| Formula | Space group | Case | Theory | Remark | Result | experimental value |
|---|---|---|---|---|---|---|
| SnWTe4 | P3m1, No. 156 | - | r²SCAN+rVV10 | - | volume per atom 29.6 Å^3/atom | - |
| CrN | I4/mmm | +2.4% biaxial strain in the (001) plane, other dimensions held | GGA-PBEsol | doubtful | DOS near EF (about ±0.4 eV) 0.600 states/eV per atom | - |
| cubic SrSnO3 | Pm-3m, No. 221 | - | GGA-PBEsol | doubtful | εs 77.1 | SrSnO3 (Pnma): static permittivity = 12 (ceramic) |
| LaAg2In | Fm-3m, No. 225 | - | GGA-PBE | - | volume per atom 23.8 Å^3/atom | volume = 22.90 Å³/atom (diffraction) |
| Mg3CdZn2O6 | Cm, No. 8 | +2.4% equibiaxial strain in (001), other strain components zero | PBEsol+U | doubtful: it includes the strain energy of another functional's geometry | energy difference ΔE with respect to the unstrained lattice 23.58 meV/atom | - |
| Co3Ni2Si10 | Immm | +2% biaxial strain in the (001) plane | r2SCAN meta-GGA | - | DOS near EF (about ±0.4 eV) 0.210 states/eV per atom; energy difference ΔE with respect to the unstrained lattice 10.29 meV/atom; avg. in-plane stress (+ = tension) 6.457 GPa | - |
| zinc-blende BP | F-43m | -1.5% biaxial strain in the (001) plane | DFT-LDA | - | volume per atom 11.1 Å^3/atom | unstrained BP (F-43m): volume = 11.68 Å³/atom (diffraction) |
| zinc blende ZnS | F-43m | -2% biaxial strain in the (001) plane | DFT-LDA | - | computed direct gap Eg,dir 2.144 eV | ZnS (sphalerite, F-43m): band gap = 3.8 eV (p-type) |
| FeCoNi2 | I-4m2, No. 119 | - | GGA-PBE | - | unit-cell parameter a 3.571 Å; c-axis length 6.951 Å; crystal density 8.699 g/cc; mean nearest-neighbour distance 2.491 Å | - |
| MnFeNi6 | P4/mmm, No. 123 | - | MEAM (force field) | without LO-TO splitting | ω_max(Γ) 313 cm-1 | - |
| Fe6GaBi | P-6m2, No. 187 | - | GGA-PBE | doubtful | DOS near EF (about ±0.2 eV) 0.631 states/eV per atom; DOS spin polarization near EF -17.33 % | - |
| Pt2Ni2GeSi3 | Pm | - | r2SCAN meta-GGA | doubtful: it includes the strain energy of another functional's geometry | ΔEf -0.53 eV per atom | - |
| Ru4Ir | P-3m1, No. 164 | - | GGA-PBE | - | unit-cell parameter a 2.728 Å; c-axis length 21.59 Å; crystal density 14.24 g/cc; mean nearest-neighbour distance 2.658 Å; minimum first-shell distance around Ir 2.686 Å; first-shell Ir bond distance (max.) 2.759 Å | - |
| Ti2TaNbN4 | R3m | - | GGA-PBEsol | - | DOS near EF (about ±0.2 eV) 0.427 states/eV per atom | - |
| CdMnTe2 | P3m1 | at 1.5 GPa | GGA-PBEsol | - | unit-cell parameter a 4.467 Å; c-axis length 7.234 Å; crystal density 5.613 g/cc; mean nearest-neighbour distance 2.697 Å; shortest interatomic distance involving Cd 2.779 Å | - |
| Co3NiCu2 | Cm, No. 8 | -1% uniaxial deformation along [010] | GGA-PBE | - | DOS near EF (about ±0.2 eV) 1.010 states/eV per atom; DOS spin polarization near EF -67.92 %; maximum local spin moment 1.669 Bohr magnetons; energy difference ΔE with respect to the unstrained lattice 0.798 meV/atom; longitudinal stress in uniaxial tension (+) or compression (−) -2.121 GPa | - |
| MgZnO2 | P3m1, No. 156 | - | HSE06@PBE | - | computed VBM–CBM gap 3.47 eV | MgZnO2 (alloy, P63mc): band gap = 4.5 eV (film) |
| rock-salt HfN | - | - | DFT-LDA | - | DOS near EF (about ±0.2 eV) 0.293 states/eV per atom; mean carrier speed at the Fermi energy 11.27 10⁵ m/s; Voigt–Reuss–Hill shear modulus 177.7 GPa; E_VRH 447.5 GPa; elastic modulus C11 690.2 GPa; elastic modulus C12 119.6 GPa | shear modulus = 202 GPa (cubic), Young's modulus = 420 GPa (ceramic, 298 K, stoichiometric, porosity unknown), C11 = 679 GPa (295 K, neutron scattering), C12 = 119 GPa (295 K, neutron scattering) |
| SiSe2 | Ibam | +1.5% biaxial strain in the (100) plane | HSE06@PBE | - | computed direct gap Eg,dir 2.796 eV | - |
| Rb4Si2GeCS2 | Cm, No. 8 | +2.4% strain along [100], no Poisson relaxation | HSE06@PBE | - | computed VBM–CBM gap 1.55 eV | - |
| PrH3O3 | P63/m | - | GGA-PBE | - | volume per atom 9.9 Å^3/atom | - |
| Ni4CuAl5 | P4/m, No. 83 | - | vdW-DF | doubtful: the average over energy may be far from the value at the Fermi level itself, and can even change the other way | DOS near EF (about ±0.2 eV) 0.364 states/eV per atom | - |
| Fe2CoNi | P4/mmm, No. 123 | +1% uniaxial deformation along [001] | PET-OMat-S (machine-learned potential) | - | energy difference ΔE with respect to the unstrained lattice 0.397 meV/atom; longitudinal stress in uniaxial tension (+) or compression (−) 1.062 GPa | - |
| K2MnS2 | Ibam, No. 72 | - | GGA-PBE | not the ground state | net magnetization 1.00 μ_B/atom | - |